Computed values

Task: estimate the r²SCAN result for a freestanding sheet of ordered W0.5Mo0.5S2.
Answer: IP 6.04 eV

Task: estimate the LDA result for monoclinic TiSnSi2O8 (#5) (remark: doubtful: the cells may differ in a second way, such as a distortion that only some of them made, so their differences needn't come from the stated change).
Answer: cell volume per atom 18.5 Å^3/atom

Q: What does CHGNet 0.3.0 (machine-learned potential) give for YCrO3 (R-3c) (remark: not the ground state)?
A: The cell volume per atom is 11.4 Å^3/atom.

Q: What does GGA-PBE give for MgCd2Se2Te (P3m1)?
A: The m_e* is 0.09 m0.

Q: What does PBEsol+D3 give for orthorhombic BeZn2S2Te (#44)?
A: The harmonic average of the effective mass of holes over crystal directions is 0.467 m0.

Q: What does GGA-PBE give for monoclinic ordered Si0.5Ge2.5N4 (#6) (+0.8% uniaxial strain along [010])?
A: The cell volume per atom is 12.4 Å^3/atom.

Task: estimate the WC result for orthorhombic Ba2TiRuO6 (#38) (remark: doubtful).
Answer: highest spin moment of any atom 0.400 μ_B

Q: What does GGA-PBE give for epsilon-iron monosilicide?
A: The G_Hill is 139.2 GPa, the VRH Young's modulus is 344.7 GPa, the elastic modulus C11 is 382.2 GPa, the elastic modulus C12 is 138.3 GPa and the elastic modulus C44 is 152.0 GPa.
When FeSi (P213) is measured, the shear modulus is 116.5 GPa (ultrasonic interferometry with synchrotron X-rays), the Young's modulus is 312 GPa (polycrystal, 273 K, flexural resonance), the C11 is 316.7 GPa (single crystal, 300 K), the C12 is 112.9 GPa (single crystal, 292.8 K, ultrasonic pulse-echo) and the C44 is 125.2 GPa (single crystal, 300 K).

Task: estimate the PBE+D3(BJ) result for orthorhombic CuBiSCl2 (#63) (-2% uniaxial strain along [100]).
Answer: longest Bi–neighbour distance in the first coordination sphere 3.119 Å and mean lateral strain ε_lat 0.792 %

Task: estimate the PET-OMAD-S (machine-learned potential) result for wurtzite boron nitride (remark: doubtful: it includes the strain energy of another functional's geometry).
Answer: ΔH_f -1.37 eV atom⁻¹
Experimentally, it has a formation enthalpy of -263.2 kJ/mol, or -1.364 eV/atom (powder, 298.15 K, fluorine bomb calorimetry).

Q: What does PBEsol+SOC give for a sheet of ScGe2SbS5 (remark: doubtful)?
A: The IP is 6.40 eV.

Q: What does HSE06@PBE give for cubic ordered LiTa0.5Nb0.5O3 (#225) (at 7.5 GPa)?
A: The computed E_gap is 3.91 eV.

Q: What does GGA-PBEsol give for hexagonal AuInO2 (#194) (-1.2% uniaxial strain along [11-20]) (remark: doubtful)?
A: The average DOS within approximately ±0.2 eV of the Fermi level is 0.066 states/eV per atom.

Q: What does PET-OMat-S (machine-learned potential) give for orthorhombic FePtB2 (#38) (remark: without LO-TO splitting)?
A: The highest phonon wavenumber at q = 0 (without LO–TO splitting) is 603 cm^-1.

Q: What does GGA-PBE give for RbF (F-43m)?
A: The incompressibility is 18 GPa.
As measured, RbF (rocksalt, Fm-3m) has a bulk modulus of 26.3 GPa (298 K, isothermal, from compiled compressibilities).

Q: What does PBE+U give for monoclinic Sr3MnNiO6 (#15)?
A: The magnetic moment per atom is 0.46 μ_B/atom.